MoSeS in P3̄m1, #164, -1.5% uniaxial strain along [11-20], other dimensions held; HSE06@PBE; theoretical E_gap: 1.22 eV [lab value: MoSeS (P3m1): optical gap = 1.68 eV (film, 1 layer, photoluminescence)]
LiAlSn₂O₆ in R3, #146, -1.2% biaxial strain in the (0001) plane; PBEsol; a-axis lattice constant: 5.133 Å; lattice parameter c: 13.72 Å; density: 5.847 g/cm^3; mean nearest-neighbour distance: 1.956 Å; shortest Li nearest-neighbour distance: 2.002 Å; largest Li–ligand distance in the first coordination shell: 2.002 Å
YZnIn in Imma, #74, +1.5% uniaxial strain along [010]; PBE; density of states within about 0.2 eV of the Fermi energy: 0.813 states/eV per atom; strain energy per atom: 1.000 meV atom⁻¹; uniaxial stress (+ tensile, − compressive): 1.343 GPa
TaWCo₃Cu in R3m, #160, -0.5% biaxial strain in the (0001) plane; PBE; atomic volume: 12.5 Å³ per atom
Pb4Sn2Bi2O13 in Imm2; PBE; theoretical E_gap: 0.88 eV
PtV₂P₂Br₂ in C2/m, #12, +1% uniaxial strain along [100]; SevenNet-l3i5 (machine-learned potential); strain energy per atom: 0.446 meV atom⁻¹; uniaxial stress (+ tensile, − compressive): 0.715 GPa
Sn₂S₃Se in P3m1, #156; LDA; electron band mass: 0.33 mₑ
LiCuVO4 in Imma; PBEsol; maximum local spin moment: 0.595 Bohr magnetons [lab value: ordered moment = 0.31 μB (orthorhombically distorted inverse spinel, single crystal, for Cu, elastic neutron diffraction)]
SnSiGe₂ in P4̄m2, #115, +2% biaxial strain in the (001) plane, other dimensions held; PBE0 (remark: doubtful: the run may have ended in a false, metastable or unconverged electronic or spin state); theoretical E_gap: 0.38 eV
TlI in Fm3̄m, #225; HSE06; theoretical E_gap: 2.44 eV [lab value: TlI (Cmcm): band gap = 2.79 eV]
GeSi₉ in R3m, #160, +1.6% uniaxial strain along [0001], other dimensions held; PBEsol; mean nearest-neighbour distance: 2.371 Å; shortest Ge nearest-neighbour distance: 2.385 Å; largest Ge–ligand distance in the first coordination shell: 2.427 Å
MgCdS₂ in P4/mmm, #123; PET-MAD-S 1.6 (machine-learned potential); lowest Γ-point phonon frequency excluding acoustic modes (imaginary reported as negative): 89.77 cm-1
ScVSi in Pnma; PBE; magnetic moment per atom: 0.00 μ_B/atom
Ba₂SrTi₃O₉ in Amm2, #38, -1.6% biaxial strain in the (001) plane; rigid-ion Morse (force field) (remark: doubtful); atomic volume: 12.3 Å³ per atom
AgInSTe in R3m; SCAN; theoretical E_gap: 0.00 eV
BaAl₂ZrO₆ in P4/mmm, #123; PW91; hole eff. mass (directional harmonic avg.): 0.805 mₑ